Within DFT (PBEsol), NbSiC2 (space group P3m1, #156) (+0.75% [1-100] uniaxial strain) is found to have a density of states N(E) averaged over approximately EF ± 0.2 eV of 0.234 states/eV per atom, an energy relative to the unstrained structure of 0.580 meV/atom and a uniaxial tensile stress (negative in compression) of 2.159 GPa. AgCuIn2 (space group Pmm2, #25) was studied in WC, where its density of states N(E) averaged over approximately EF ± 0.2 eV equals 0.310 states/eV per atom and its average vF equals 9.177 10⁵ m/s. Within DFT (r2SCAN), TiV2 (space group Fd-3m, #227) (under uniaxial strain of +1.5% in the [111] direction, other dimensions fixed) is found to have a density of states N(E) averaged over approximately EF ± 0.2 eV of 2.754 states/eV per atom, an energy relative to the unstrained structure of 1.211 meV/atom and a uniaxial tensile stress (negative in compression) of 1.794 GPa. rhombohedral V2O3 (applied [11-20]–[1-100] shear of +1.5%) was studied in DFT (PBEsol) (remark: doubtful), where its density of states N(E) averaged over approximately EF ± 0.2 eV equals 0.307 states/eV per atom and its spin polarization around the Fermi energy equals 19.77 %. Within MS2, ZrWN2 (space group R-3m, #166) is found to have a density of states N(E) averaged over approximately EF ± 0.2 eV of 0.473 states/eV per atom and an average vF of 6.143 10⁵ m/s. Ni2Cu3 (space group C2/m) (-1.5% biaxial strain in the (001) plane) was studied in DFT-LDA (remark: doubtful: the average over energy may be far from the value at the Fermi level itself, and can even change the other way), where its density of states N(E) averaged over approximately EF ± 0.2 eV equals 0.743 states/eV per atom. Measurements on MnAuSb (F-43m) find an ordered moment of 4.2 μB (for Mn). Within DFT (r2SCAN), MnAuSb (space group F-43m) (remark: not the ground state) is found to have a density of states N(E) averaged over approximately EF ± 0.2 eV of 0.256 states/eV per atom, an average vF of 5.568 10⁵ m/s, a spin polarization around the Fermi energy of -11.19 % and a maximum site-projected spin moment of 4.291 Bohr magnetons. Within rVV10, Pb2Ge2Se3Te3 (space group Cm, #8) is found to have a density of states N(E) averaged over approximately EF ± 0.2 eV of 0.596 states/eV per atom. Within TPSS, Cu3Mg2CdSb4 (space group P-42m, #111) is found to have a density of states N(E) averaged over approximately EF ± 0.2 eV of 0.400 states/eV per atom. Within revTPSS, Li2MnCoAs2 (space group P-4m2, #115) (remark: doubtful) is found to have a density of states N(E) averaged over approximately EF ± 0.2 eV of 0.476 states/eV per atom, a spin polarization around the Fermi energy of 19.41 % and a maximum site-projected spin moment of 2.903 Bohr magnetons. Within DFT (PBE), BaAl2NbO6 (space group R32, #155) is found to have a density of states N(E) averaged over approximately EF ± 0.2 eV of 0.523 states/eV per atom. GeSi2 (space group I4/mmm, #139) was studied in DFT (PBEsol), where its density of states N(E) averaged over approximately EF ± 0.2 eV equals 0.451 states/eV per atom.